Simulation summary

Be₄SiC₃N₈ (C2) by DFT (r2SCAN) -> directional harmonic mean hole mass ⟨1/m_h*⟩⁻¹ 0.666 m0, energy of mixing ΔE_mix (reference states: BeCN₂ and BeSiN₂, both in space group I-42d) 73.65 meV/atom
BaSrCa₂Pt (P2/m), La-for-Ca substitution, substituted fraction x = 1/12 by DFT (r2SCAN) -> ΔE_sub -0.10 eV
La₂Cu₂O₅ (Pbam), (100) slab, 10.8 Å thick by vdW-DF3-opt1 -> density of states within about 0.2 eV of the Fermi energy 0.371 states/eV per atom
LaPSe (Pnma), (110) slab, 10.3 Å thick by DFT-LDA (remark: doubtful: it includes the strain energy of another functional's geometry) -> E_surf 0.88 J/m2
TiPdZnAl (F-43m) by r2SCAN+SOC -> calculated band-gap energy 0.00 eV
ordered Ta₀.₅Nb₀.₅C (P-3m1), Cl-for-C substitution (next to 4 Nb and 1 Ta), substituted fraction x = 1/16 by rev-vdW-DF2 (remark: doubtful: it includes the strain energy of another functional's geometry) -> ΔE_sub 2.69 eV
La₂RuIrP₂O₂ (P-4m2), neutral Ru on the Ir site, 32-atom supercell, referenced to the pure elements by BEEF-vdW (remark: doubtful: it includes the strain energy of another functional's geometry) -> formation energy E_f -0.18 eV
K2TeSe3 (P21/c), Sb substituting for Se (site 3 of 3), 1 in 12 by DFT (r2SCAN) -> calculated maximum bandgap in the neighbourhood of the Fermi energy 1.147 eV, calculated energy separation between the highest filled and lowest empty states 0.000 eV
YTiCu3Pd3 (Pm) by WC (remark: doubtful: it includes the strain energy of another functional's geometry) -> energy of mixing ΔE_mix (reference states: YTiPd₆ and YTiCu₆, both in space group Pmm2) -24.70 meV/atom
BaBOF₃ (P2₁/c), H-for-F substitution (site 2 of 3), substituted fraction x = 1/24 by r2SCAN+D3(BJ)-ATM (remark: doubtful: the cell isn't fully relaxed) -> calculated maximum bandgap in the neighbourhood of the Fermi energy 5.928 eV, calculated energy separation between the highest filled and lowest empty states 5.928 eV
BeHgZn2S4 (R3m), (11-20) surface, 7.5 Å film by hybrid DFT (HSE06) -> calculated direct band gap 2.948 eV
MgAgCl₃ (R-3) by SOGGA (remark: doubtful: it includes the strain energy of another functional's geometry) -> formation energy per atom -1.25 eV/atom
CdSnO₃ (P2₁/m) by HSEsol -> electron band mass 0.25 m0
Pd₂AuSn₄ (R-3m), (10-11) slab, 11.2 Å thick by optB88-vdW -> work function 4.42 eV
Ca₄Ir (Pm-3m), Fe-for-Ir substitution, substituted fraction x = 1/8 by DFT (PBEsol) (remark: doubtful) -> net magnetic moment of the simulation cell (spin only) 2.743 Bohr magnetons
Ca2AgCu4Ga3 (C222), Cd substituting for Ga (5-fold site), 1 in 9 by DFT (r2SCAN) -> density of states within about 0.4 eV of the Fermi energy 0.416 states/eV per atom
Co₅Pt₆Cu (Cmmm) by PET-OMat-S (machine-learned potential) -> Hill shear modulus 90.48 GPa, E_VRH 231.5 GPa, Poisson's ratio (Hill) 0.279, longitudinal wave speed c_L in a polycrystal 4.349 km/s, shear sound speed (polycrystalline) 2.407 km/s, Debye temperature from elastic wave velocities 334.9 K
ordered Mg₀.₂Hg₀.₈Se₀.₂Te₀.₈ (Imm2), neutral Se on the Hg site (site 1 of 4), supercell size: 30 atoms by M06-SX -> calculated maximum bandgap in the neighbourhood of the Fermi energy 1.124 eV, calculated energy separation between the highest filled and lowest empty states 1.124 eV
ZrAuGe2 (C2/m), Hg substituting for Au, 1 in 8 by DFT (PBEsol) -> ΔE_sub 0.49 eV
VIr₃ (Pm-3m), (311) slab, 6.9 Å thick by hybrid DFT (HSE06) -> work function 4.73 eV
Cu8In (I4/mmm), (110) surface, 11.0 Å film by hybrid DFT (HSE06) -> work function 4.20 eV
purple plague (AuAl₂) (Fm-3m), (311) slab, 9.1 Å thick by DFT (r2SCAN) -> work function 4.68 eV
PuPt2 (Fd-3m), neutral Pu-on-Pt antisite, 24-atom cell by GAM -> density of states within about 0.4 eV of the Fermi energy 2.402 states/eV per atom, spin polarization ratio near the Fermi energy 82.75 %, net magnetic moment of the simulation cell (spin only) 51.27 Bohr magnetons, maximum spin magnetic moment on a single atom 5.561 Bohr magnetons
Ti4Si2CN (P-3m1) by vdW-DF-cx -> density of states within about 0.4 eV of the Fermi energy 0.415 states/eV per atom
CuZrF₆ (C2/m) by DFT (r2SCAN) -> minimum distance between any two atoms 1.915 Å
SrCuSn₂, (001)-cut slab, thickness ~9 Å, Ge replacing the outermost Sn atoms by DFT (PBEsol) -> nearest-neighbor distance averaged over all atoms 2.747 Å, separation of the outermost nuclei along the surface normal 6.887 Å, distance from a substituted site to the nearest host atom in the film 2.390 Å
ordered Nb₂Se₀.₇₅S₀.₂₅ (I4mm) by r2SCAN+D3(BJ) -> crystallographic density D_x 7.640 g/cm^3, nearest-neighbor distance averaged over all atoms 2.663 Å, lattice constant a 4.763 Å, c 19.40 Å, average nearest-neighbor distance around Se (CN = 5) 2.685 Å, average nearest-neighbor distance around S (CN = 5) 2.561 Å
AgSe₂O₅ (P-1), neutral vacant Se site (site 2 of 2), supercell size: 32 atoms by rVV10 -> net magnetic moment of the simulation cell (spin only) 0.000 Bohr magnetons, maximum spin magnetic moment on a single atom 0.238 Bohr magnetons
RhCo₂Ir₆ (Immm) by MACE-MPA-0 (machine-learned potential) -> formation energy per atom 0.01 eV/atom
NaSr3PbB3N6 (R-3m) by PET-OMAD-S (machine-learned potential) -> mean atomic volume 15.0 Å^3/atom
PdZrMoSe6 (Cm), sheet, 1 layer by rVV10 -> formation energy per atom -0.50 eV/atom
Ca₃WO₆ (R-3) by PET-MAD-S 1.6 (machine-learned potential) -> mean atomic volume 13.9 Å^3/atom [expt.: Ca3WO6 (P21/c): volume = 12.91 Å³/atom (diffraction)]